With DFT-HSE06, we obtain for half-Heusler FeTaSb (under biaxial strain of +0.5% in the (001) plane) (remark: doubtful: the differences between the cells may be largely numerical noise or rounding) a computed band gap E<sub>g</sub> of 1.6 eV. Experiment gives unstrained FeTaSb (F-43m) a band gap of 0.53 eV (room-temperature FTIR reflectance).
With HSEsol, we obtain for AgBeN [P21/c] a computed band gap E<sub>g</sub> of 2.0 eV.
Calculations on Sn<sub>2</sub>Cu<sub>3</sub>Ni<sub>3</sub> [Amm2, orthorhombic] (under biaxial strain of +3.6% in the (001) plane) with DFT-PBEsol yield a computed band gap E<sub>g</sub> of 0.0 eV.
With PBE0@PBE, we obtain for Bi<sub>2</sub>Y<sub>2</sub>Se<sub>3</sub>Te<sub>3</sub> [Cm, monoclinic] (under biaxial strain of -3% in the (100) plane) a computed band gap E<sub>g</sub> of 2.1 eV.
Calculations on ZnMgSi<sub>2</sub>O<sub>6</sub> [R3, rhombohedral] with GW (G0W0 from PBE) yield a computed band gap E<sub>g</sub> of 7.5 eV.
Calculations on MoZnSr<sub>2</sub>O<sub>6</sub> [I4/m, tetragonal] with DFT (LDA) yield a computed band gap E<sub>g</sub> of 2.2 eV. As measured, it has a band gap of 2.7 eV (powder, diffuse reflectance).
With DFT-PBE, we obtain for Sn<sub>2</sub>VMoSe<sub>8</sub> [P2/m, monoclinic] a computed band gap E<sub>g</sub> of 0.0 eV.
Calculations on RuLaBa<sub>2</sub>O<sub>6</sub> [P-1, triclinic] with vdW-DF-cx (remark: doubtful: the gap is so narrow that the bands may be crossed or inverted) yield a computed band gap E<sub>g</sub> of 0.1 eV.
Calculations on ordered Ge<sub>0.2</sub>Si<sub>0.8</sub>C [Cm, monoclinic] (pressurized to 4 GPa) with HSE06@PBE yield a computed band gap E<sub>g</sub> of 2.3 eV.
Calculations on NbTaSe<sub>3</sub>Te [P3m1, trigonal] with r2SCAN+rVV10 yield a computed band gap E<sub>g</sub> of 0.0 eV.
Calculations on cubic boron nitride (pressurized to 3 GPa) with optB88-vdW yield a computed band gap E<sub>g</sub> of 4.7 eV. In the lab, BN (zincblende, F-43m) at ambient pressure shows a band gap of 6.4 eV (300 K).
With optB88-vdW, we obtain for ordered InGa0.5Al0.5O3 [R3] (+2% strain along [0001], no Poisson relaxation) a computed band gap E<sub>g</sub> of 2.1 eV.
Calculations on Mo2PtAg [Pmm2] (-1% uniaxial strain along [001]) with DFT-PBE yield a computed band gap E<sub>g</sub> of 0.0 eV.
Calculations on TiAlHf<sub>2</sub>C<sub>4</sub> [Pmmm, orthorhombic] with BLYP yield a computed band gap E<sub>g</sub> of 0.0 eV.
Calculations on AuPt [P-6m2, hexagonal] (uniaxial strain ε = +1% along [0001]) with DFT-r2SCAN yield a computed band gap E<sub>g</sub> of 0.0 eV. In the lab, unstrained Au0.5Pt0.5 (alloy) shows a band gap of 0 eV (metallic, no gap).
With HSE06@PBE, we obtain for KLiO8I2 [R-3m] a computed band gap E<sub>g</sub> of 4.2 eV.
With optB88-vdW, we obtain for TaWMoN3 [R3] (+1.5% biaxial strain in the (0001) plane) a computed band gap E<sub>g</sub> of 0.0 eV.
Calculations on Ni<sub>3</sub>CoTi<sub>4</sub>Si<sub>4</sub> [Pm, monoclinic] (under biaxial strain of +2% in the (001) plane) with DFT (LDA) yield a computed band gap E<sub>g</sub> of 0.0 eV.
Calculations on marcasite chromium diantimonide (lattice fixed to that of NiSb<sub>2</sub>) with DFT-PBEsol yield a computed band gap E<sub>g</sub> of 0.0 eV. As measured, unstrained CrSb2 (marcasite, Pnnm) has a band gap of 0.07 eV.
Calculations on MgGaAlO4 [Imma] (+2% biaxial strain in the (001) plane) with DFT-PBE yield a computed band gap E<sub>g</sub> of 3.5 eV.
Calculations on SiGe [Imm2] with GW (G0W0 from PBE) yield a computed band gap E<sub>g</sub> of 1.0 eV. As measured, Si0.5Ge0.5 (alloy, amorphous) has an optical gap of 1.45 eV (film, hydrogenated a-Si,Ge:H, about 50 at.% Ge, glow discharge, Tauc plot).
With PBEsol+D3, we obtain for ordered Mg<sub>0.5</sub>Cd<sub>0.5</sub>S [P3m1, trigonal] (lattice fixed to that of MgCdSe<sub>2</sub>) a computed band gap E<sub>g</sub> of 1.4 eV.
With DFT-r2SCAN, we obtain for ordered Sc<sub>0.5</sub>Al<sub>0.5</sub>N [Cm, monoclinic] (uniaxial strain ε = +3% along [001]) a computed band gap E<sub>g</sub> of 3.5 eV.
With HSE06@PBE, we obtain for Ta3SbO10 [Pmm2] (+2.4% uniaxial strain along [001]) a computed band gap E<sub>g</sub> of 2.7 eV.